Computed values

KFe2Ni2As4 (Pmma) by DFT-r2SCAN => largest local moment 2.77 μ_B, magnetization 0.00 T, absolute value of the spin polarization at E_F 0.0 %, min(E_non-FM) − E_FM -291 meV per magnetic atom
FeClF2 (P4_2/mnm) by r2SCAN+U => largest local moment 3.99 μ_B, magnetization 0.00 T, min(E_non-FM) − E_FM -85.1 meV per magnetic atom
ZnFe2Se4 (I-42m) by DFT-r2SCAN => largest local moment 3.47 μ_B, magnetization 0.00 T, min(E_non-FM) − E_FM -461 meV per magnetic atom
Mn4FeCo2 (I4/mmm) by DFT-r2SCAN => largest local moment 3.73 μ_B, magnetization 0.00 T, absolute value of the spin polarization at E_F 0.0 %
Fe5Co8Al3 (Pm-3m) by DFT-r2SCAN => largest local moment 3.03 μ_B, magnetization 1.60 T, absolute value of the spin polarization at E_F 100 %, min(E_non-FM) − E_FM 122 meV per magnetic atom
Y2Co12Ni5 (Cm) by DFT-PBEsol => largest local moment 1.67 μ_B, magnetization 1.02 T, absolute value of the spin polarization at E_F 65 %, min(E_non-FM) − E_FM 141 meV per magnetic atom
LiCrMoO4 (C222_1) by r2SCAN+U => largest local moment 2.40 μ_B, magnetization 0.00 T, min(E_non-FM) − E_FM -36 meV per magnetic atom
TcO3 (P6/mmm) by DFT-r2SCAN (remark: the magnetic order is undecided) => largest local moment 0.22 μ_B, magnetization 0.10 T, absolute value of the spin polarization at E_F 71 %, min(E_non-FM) − E_FM 3 meV per magnetic atom
CsK2Cu2Cl7 (Cmcm) by r2SCAN+rVV10 => largest local moment 0.34 μ_B, magnetization 0.00 T, absolute value of the spin polarization at E_F 98 %
KVF3 (P6_3/mmc) by DFT-r2SCAN => largest local moment 2.23 μ_B, magnetization 0.44 T
NiMn2O4 (Cmc2_1) by r2SCAN+U => largest local moment 4.10 μ_B, magnetization 0.00 T, min(E_non-FM) − E_FM -29 meV per magnetic atom [measured: NiMn2O4 (phase not stated): saturation moment per atom 0.25 μB (4.2 K, cation distribution parameter y = 0.93)]
Cu2P2O7 (C2/m) by DFT-PBEsol => largest local moment 0.54 μ_B, magnetization 0.00 T, min(E_non-FM) − E_FM -64 meV per magnetic atom
LiMnF3 (R32) by DFT-r2SCAN => largest local moment 4.17 μ_B, magnetization 0.00 T, min(E_non-FM) − E_FM -24 meV per magnetic atom
EuZn5 (P6/mmm) by DFT-r2SCAN => largest local moment 6.77 μ_B, magnetization 0.00 T, absolute value of the spin polarization at E_F 0.0 %, min(E_non-FM) − E_FM -18 meV per magnetic atom
AgCuF4 (P2_1/c) by DFT-r2SCAN => largest local moment 0.87 μ_B, magnetization 0.00 T, min(E_non-FM) − E_FM -2 meV per magnetic atom
CuCrCl4F (C2/c) by r2SCAN+U => largest local moment 2.42 μ_B, magnetization 0.00 T, min(E_non-FM) − E_FM -16 meV per magnetic atom
RbV2F6 (Imma) by r2SCAN+U => largest local moment 2.02 μ_B, magnetization 0.41 T, absolute value of the spin polarization at E_F 100 %, min(E_non-FM) − E_FM 15 meV per magnetic atom
Ba2CoNbO6 (P4/mbm) by r2SCAN+U => largest local moment 2.84 μ_B, magnetization 0.00 T, min(E_non-FM) − E_FM -154 meV per magnetic atom
FeF2 (C2/m) by r2SCAN+U+rVV10 => largest local moment 3.43 μ_B, magnetization 0.42 T, min(E_non-FM) − E_FM -13 meV per magnetic atom [measured: FeF2 (P42/mnm): ordered moment 4.05 μB (for Fe, at a low temperature); FeF2 (amorphous): saturation moment per atom 1.3 μB (film, approximate; saturated at high field, below 21 K, magnetization)]
Mn3AlO6 (Pna21) by DFT-r2SCAN => largest local moment 3.35 μ_B, magnetization 1.35 T, absolute value of the spin polarization at E_F 100 %, min(E_non-FM) − E_FM 12.2 meV per magnetic atom
Sr2FeAsO6 (Fm-3m) by DFT-r2SCAN => largest local moment 3.86 μ_B, magnetization 0.00 T, min(E_non-FM) − E_FM -83 meV per magnetic atom
KAuP (P63/mmc) by DFT-r2SCAN => largest local moment 0.10 μ_B, magnetization 0.04 T, absolute value of the spin polarization at E_F 43 %, min(E_non-FM) − E_FM 1 meV per magnetic atom
KFeO(SeO3) (P1) by DFT-PBE => largest local moment 3.25 μ_B, magnetization 0.00 T, min(E_non-FM) − E_FM -332 meV per magnetic atom
MnNi2Cu (P4/mmm) by DFT-PBE => largest local moment 3.33 μ_B, magnetization 1.08 T, absolute value of the spin polarization at E_F 46 %, min(E_non-FM) − E_FM 102 meV per magnetic atom
FeMoO4 (P2/c) by r2SCAN+U => largest local moment 3.42 μ_B, magnetization 0.00 T
Ti2Cu5In (P4/mmm) by DFT-r2SCAN => largest local moment 0.57 μ_B, magnetization 0.20 T, absolute value of the spin polarization at E_F 22 %, min(E_non-FM) − E_FM 11.4 meV per magnetic atom
WTcCl7 (C2/m) by r2SCAN+U+rVV10 => largest local moment 1.88 μ_B, magnetization 0.00 T
LaMnO3 (Pnma) by PBE+U => largest local moment 3.41 μ_B, magnetization 0.73 T, min(E_non-FM) − E_FM 12 meV per magnetic atom [measured: ordered moment 3.9 μB (perovskite, for Mn)]
MnP9F2 (P-3m1) by r2SCAN+rVV10 (remark: the magnetic order is undecided) => largest local moment 4.24 μ_B, magnetization 0.25 T, min(E_non-FM) − E_FM 0.0 meV per magnetic atom
VReBr6 (P31m) by r2SCAN+U+rVV10 => largest local moment 2.31 μ_B, magnetization 0.00 T
CoFe2Se4 (I-4) by DFT-r2SCAN => largest local moment 3.50 μ_B, magnetization 0.21 T
Cr2Re2Mn (I4/mmm) by DFT-PBE => largest local moment 2.44 μ_B, magnetization 0.00 T, absolute value of the spin polarization at E_F 0.0 %, min(E_non-FM) − E_FM -10 meV per magnetic atom